Task: estimate the GGA-PBE result for a (11-20) slab of ferroelectric lithium tantalate (7.7 Å thin film).
Answer: ionization energy 7.13 eV

Task: estimate the HSE result for a (001) slab of monoclinic GeSiN2O in #4 (4.8 Å thin film).
Answer: ionization energy 7.39 eV

Task: estimate the PBE0@PBE result for a (110) slab of c-boron nitride (7.7 Å thin film).
Answer: ionization energy 7.89 eV

Task: estimate the PBE+D3(BJ) result for a nanosheet of rhombohedral WSSe in #160 (3-layer slab) (remark: doubtful).
Answer: ionization energy 3.75 eV

Q: What does r²SCAN give for a (001) slab of baddeleyite titanium dioxide (5.0 Å thin film)?
A: The ionization energy is 7.81 eV.
Measurements on TiO2 (P42/mnm) find an ionisation energy of 7.57 eV (single crystal, (001) face, UPS work function plus XPS valence-band edge).

Task: estimate the HSE result for a sheet of Pb3SnO4 in Pm (1 layer) (remark: doubtful).
Answer: ionization energy 5.56 eV

Task: estimate the GGA-PBEsol result for a (001) slab of tetragonal magnesium tantalate in #136 (4.6 Å thin film).
Answer: ionization energy 7.43 eV

Task: estimate the r2SCAN+rVV10 result for a (010) slab of orthorhombic YScInN3 in #44 (7.0 Å thin film).
Answer: ionization energy 4.01 eV

Task: estimate the GGA-PBEsol result for the (11-20) surface of GaBSb2 in P3m1 (4.0 Å film).
Answer: ionization energy 5.06 eV

Q: What does GGA-PBE give for a nanosheet of monoclinic WMoO6 in #6 (1 ML) (remark: doubtful)?
A: The ionization energy is 8.15 eV.

Task: estimate the HSE06@PBE result for the (10-10) surface of wurtzite GaAs in P63mc (10.4 Å film).
Answer: ionization energy 5.25 eV
When GaAs (F-43m) is measured, the ionisation energy is 5.56 eV.

Task: estimate the HSE06@PBE result for a (10-10) slab of wurtzite silicon carbide (slab thickness 5.3 Å, H-passivated).
Answer: ionization energy 5.70 eV

Q: What does GGA-PBE give for a (10-10)-cut slab of aluminum arsenide (t ≈ 14 Å, outermost As atoms replaced with Sb)?
A: The ionization energy is 4.25 eV.

Task: estimate the RPBE result for a (11-20) slab of rhombohedral germanium monosulfide in #160 (7.5 Å thin film).
Answer: ionization energy 4.76 eV
In experiments on GeS (orthorhombic layered, Pnma), the ionisation energy is 5.74 eV (XPS).

Q: What does DFT-LDA give for a (100) slab of tetragonal hafnium oxide in #137 (8.9 Å thin film)?
A: The ionization energy is 5.42 eV.

Task: estimate the GGA-PBE result for a (101) slab of tetragonal bismuth oxyselenide in #139 (11.2 Å thin film).
Answer: ionization energy 4.56 eV
Measurements on Bi2O2Se (I4/mmm) find an ionisation energy of 5.1 eV (n-type, valence band level).